Computed values

## CsCl-type potassium iodide
PET-OMAD-S (machine-learned potential) results
volume: 37.8 Å³/atom
expt.: KI (Fm-3m): volume 43.78 Å³/atom (diffraction)

## AlGa<sub>2</sub>InO<sub>6</sub> (#146)
PBE results
volume: 10.4 Å³/atom

## lead zirconium oxide (PbZrO<sub>3</sub>) (#38), -2% [010] uniaxial strain
r2SCAN results
volume: 14.6 Å³/atom
expt.: unstrained PbZrO3 (Amm2): volume 14.36 Å³/atom (diffraction)

## B<sub>3</sub>Sb<sub>2</sub>As (#44), -1.5% isotropic strain within the (001) plane
LDA results
volume: 15.6 Å³/atom

## AlRu<sub>2</sub>Mo (#225)
optB88-vdW results
volume: 14.3 Å³/atom

## L12 MnZn3 (Pm-3m)
PBE results
remark: not the ground state
volume: 13.8 Å³/atom
expt.: volume 14.38 Å³/atom (diffraction)

## face-centered cubic hafnium metal
PET-OMat-S (machine-learned potential) results
volume: 22.4 Å³/atom
expt.: Hf (P63/mmc): volume 22.38 Å³/atom (diffraction)

## antifluorite lithia, external pressure of 4 GPa
r2SCAN results
volume: 7.7 Å³/atom
expt.: Li2O (Fm-3m) at ambient pressure: volume 8.26 Å³/atom (diffraction)

## AlGa<sub>5</sub>N<sub>6</sub> (#8), +4.5% isotropic strain within the (100) plane
RPBE results
volume: 12.7 Å³/atom

## Ni<sub>4</sub>Co<sub>3</sub>DyO<sub>12</sub> (#204)
PBE+U results
volume: 9.7 Å³/atom

## Al<sub>2</sub>ScLuO<sub>6</sub> (#123)
MACE-MPA-0 (machine-learned potential) results
volume: 9.7 Å³/atom

## ordered Si<sub>0.5</sub>Ge<sub>0.25</sub>Sn<sub>0.25</sub> (#160), -1% [11-20] uniaxial strain
PBE results
volume: 24.7 Å³/atom

## rock-salt LaSb (Fm-3m)
AM05 results
volume: 33.7 Å³/atom
expt.: volume 34.17 Å³/atom (diffraction)

## Bi<sub>4</sub>AlCdSr<sub>2</sub> (#119)
LDA results
volume: 28.7 Å³/atom

## WMo (R3), -3.6% biaxial strain in the (10-10) plane
r2SCAN results
volume: 15.5 Å³/atom

## cupric chloride (CuCl<sub>2</sub>) (#58)
LDA results
remark: doubtful
volume: 19.5 Å³/atom
expt.: CuCl2 (C2/m): volume 21.92 Å³/atom (diffraction)

## ordered W<sub>0.5</sub>Mo<sub>0.5</sub>O<sub>3</sub> (#123), external pressure of 10 GPa
PET-OMat-S (machine-learned potential) results
volume: 13.5 Å³/atom

## ordered Si<sub>0.5</sub>Ge<sub>0.5</sub> (#44)
Tersoff (force field) results
volume: 21.3 Å³/atom

## PdCo<sub>2</sub>Si<sub>6</sub> (#164)
PET-OMat-S (machine-learned potential) results
volume: 13.9 Å³/atom

## AgS (#216)
PBE+D3(BJ) results
volume: 22.3 Å³/atom

## MoNbTa (#156)
PBE results
volume: 17.3 Å³/atom

## GaCu<sub>3</sub>Ni<sub>3</sub>Ta (#47)
PBE results
volume: 12.6 Å³/atom

## copper(I) aluminate (CuAlO<sub>2</sub>) (#107), external pressure of 8 GPa
LDA results
volume: 10.8 Å³/atom
expt.: CuAlO2 (R-3m) at ambient pressure: volume 10.04 Å³/atom (diffraction)

## beta-Zn2V2O7 (C2/m)
LDA results
remark: doubtful: it relaxed to a cell whose proportions differ from the given one's by over 8%
volume: 11.6 Å³/atom
expt.: volume 12.71 Å³/atom (diffraction)